Simulation summary

Formula, Space group, Case, Functional, Result, experimental value
cubic GaIn3N4, P-43m, -, AM05, volume per atom 14.4 Å³/atom, -
alpha-N4Si3, P31c, ε_biax = -1.5% in the (0001) plane, GFN1-xTB (tight binding), theoretical Eg (direct) 5.039 eV, "unstrained N4Si3 (P31c): optical gap 5.6 eV (powder, diffuse reflectance edge)"
Hf6O, P-31c, "+2% biaxial strain in the (0001) plane, other dimensions held", DFT-PBEsol, theoretical energy band gap 0.00 eV, -
monoclinic As2W, C2/m, ε_biax = -1.6% in the (010) plane, DFT-PBE, lattice parameter along the a axis 9.020 Å; b 3.396 Å; unit cell dimension c 7.619 Å; ρ 10.88 g/cc; avg. NN distance rNN 2.543 Å; d_min(As–first shell) 2.431 Å, "As2W (C2/m): a = 9.085, b = 3.318, c = 7.69 Å (powder, X-ray diffraction, on the paper's own axes)"
orthorhombic Bi4Nb3Ta, Pmm2, -, PET-MAD-S 1.6 (machine-learned potential), formation energy per atom 0.27 eV/atom, -
trigonal MoO6Tl2, P-31m, -, DFT-PBEsol, bulk modulus K 163 GPa, -
InScSe3, P63/mmc, -, DFT-PBEsol, ρ 5.022 g/cc; avg. NN distance rNN 2.647 Å; lattice parameter along the a axis 4.314 Å; unit cell dimension c 16.27 Å; mean first-shell distance at the Se site 2.720 Å, -
trigonal Al3As4N2Sb3, P3m1, -, DFT-r2SCAN, theoretical energy band gap 0.00 eV, -